Compound & Space group & System & Method & Remark & Result & experiment \\
\hline
tetragonal WPd$_{12}$Sn$_3$ & No. 123 & neutral W antisite on the Pd site (site 1 of 5), 32-site supercell & r2SCAN & - & density of states within about 0.4 eV of the Fermi level 0.505 states/eV per atom & - \\
monoclinic CdSn$_2$I$_6$ & No. 12 & two-dimensional structure, 2-layer stack & r2SCAN+D3(BJ) & - & ionization energy 5.82 eV & - \\
tetragonal Hf$_4$InSn & No. 124 & - & r2SCAN & - & lattice constant a 6.929 Å; lattice constant c 5.544 Å & - \\
orthorhombic IrSn$_2$Pb$_2$ & No. 30 & - & vdW-DF2 & - & volume 29.6 Å³/atom & - \\
monoclinic FeCo$_2$ & No. 12 & - & HSE06 & doubtful: it includes the strain energy of another functional's geometry & formation energy -0.27 eV/atom & - \\
(11$\bar{2}$0)-oriented rhombohedral Ba$_2$AuCu surface & No. 160 & film 11.4 angstroms in thickness & PBEsol & - & work function 2.64 eV & - \\
orthorhombic Cu$_2$CdSnS$_2$Se$_2$ & No. 42 & substitutional As on the Se site, 1 of 8 replaced & PET-OMat-S (machine-learned potential) & - & substitution energy 1.00 eV & - \\
(101)-oriented tetragonal Y$_3$Rh$_2$Sn surface & No. 123 & film 9.7 angstroms in thickness & r2SCAN & - & density of states within about 0.2 eV of the Fermi level 0.557 states/eV per atom & - \\
orthorhombic Ti$_5$Te & No. 65 & - & HSEsol & - & density of states within about 0.4 eV of the Fermi level 0.784 states/eV per atom & - \\
monoclinic MnFe$_3$Co & No. 8 & - & MACE-MPA-0 (machine-learned potential) & - & volume 11.6 Å³/atom & - \\
(001)-oriented orthorhombic Cs$_2$AgCl surface & No. 63 & film 9.8 angstroms in thickness & PBEsol & - & electron affinity 1.85 eV & - \\
tetragonal Ca$_4$La$_2$As$_3$O$_2$ & No. 139 & neutral H interstitial defect, 44-site supercell & vdW-DF-C09 & doubtful & density of states within about 0.4 eV of the Fermi level 0.206 states/eV per atom & - \\
(100)-oriented orthorhombic VRh surface & No. 65 & film 11.5 angstroms in thickness & BEEF-vdW & - & density of states within about 0.2 eV of the Fermi level 1.237 states/eV per atom & - \\
hexagonal TaSe$_2$ & No. 187 & - & optB88-vdW & - & density of states within about 0.4 eV of the Fermi level 0.674 states/eV per atom & - \\
(100)-oriented orthorhombic Ca$_2$Pd$_2$Cu surface & No. 71 & film 6.4 angstroms in thickness & HISS & - & density of states within about 0.2 eV of the Fermi level 0.344 states/eV per atom & - \\
(110)-oriented orthorhombic PtAg$_2$Cu$_3$ surface & No. 47 & film 4.4 angstroms in thickness & r2SCAN & doubtful & work function 4.90 eV & - \\
orthorhombic Ba$_5$SrTiO$_8$ & No. 71 & - & r2SCAN & - & formation energy -2.95 eV/atom & - \\
tetragonal Mg$_7$InSn$_2$ & No. 139 & neutral Sn vacancy, 30-site supercell & HSE06 & - & density of states within about 0.4 eV of the Fermi level 0.289 states/eV per atom & - \\
rhombohedral K$_2$SrSnBr$_6$ & No. 146 & neutral Br vacancy (site 2 of 2), 30-site supercell & r2SCAN & - & net spin moment of the cell 1 μB; largest spin moment on one atom 0.348 μB & - \\
MoN2 & P-6m2 & (11-20) surface, 11.5 Å film & LDA & doubtful: it includes the strain energy of another functional's geometry & surface energy 3.69 J/m2 & - \\
tetragonal CsAuBr3 perovskite & I4/mmm & - & B3LYP & - & calculated band gap 1.41 eV & band gap 1.6 eV (optical measurement) \\
tetragonal Hf$_3$Co$_2$Cu & No. 123 & - & r2SCAN & - & density of states within about 0.4 eV of the Fermi level 0.861 states/eV per atom & - \\
(010)-oriented monoclinic LaTl$_5$Te$_4$ surface & No. 12 & film 9.2 angstroms in thickness & HSE06 & - & calculated smallest direct gap 1.700 eV & - \\
(10$\bar{1}$0)-oriented hexagonal Ti$_2$CSb surface & No. 194 & film 8.3 angstroms in thickness & r2SCAN & - & mean distance to the nearest neighbour 2.277 Å; distance between the film's outermost nuclei 7.628 Å; shortest distance between two atoms 2.029 Å & - \\
Y2Ir4CuP3 & P-4m2 & S substituting for P (4-fold site), 1 in 12 & HSE12s & doubtful: the average over energy may be far from the value at the Fermi level itself, and can even change the other way & density of states within about 0.4 eV of the Fermi level 0.249 states/eV per atom & - \\
PbVAsO6 & P312 & (11-20) surface, 7.5 Å film & HSE06 & - & calculated smallest direct gap 3.220 eV & - \\
(111)-oriented cubic Hf$_6$Al$_2$N surface & No. 225 & film 5.0 angstroms in thickness & HSE06 & doubtful: it includes the strain energy of another functional's geometry & surface energy 1.91 J/m2 & - \\
(11$\bar{2}$0)-oriented trigonal Pb$_3$Se$_2$Te surface & No. 164 & film 4.4 angstroms in thickness & PBEsol & - & ionization energy 4.78 eV & - \\
Y2Pd5Si2 & P4/mmm & Sn substituting for Si, 1 in 8 & PBEsol & - & substitution energy 1.29 eV & - \\
monoclinic La$_4$Sb$_3$O$_4$ & No. 5 & neutral La vacancy (site 3 of 3), 33-site supercell & PBEsol & - & density of states within about 0.4 eV of the Fermi level 0.259 states/eV per atom & - \\
orthorhombic Ti$_{12}$HfIn$_3$ & No. 44 & - & r2SCAN & - & mean distance from Hf to its 12 nearest neighbours 2.947 Å & - \\
tetragonal MoFeIr$_6$ & No. 123 & neutral Fe antisite on the Ir site (next to 2 Fe, 8 Ir and 2 Mo), 32-site supercell & r2SCAN+rVV10 & not the ground state & density of states within about 0.4 eV of the Fermi level 0.696 states/eV per atom; spin polarisation near the Fermi level 11.33 %; net spin moment of the cell 18.54 μB; largest spin moment on one atom 3.379 μB & - \\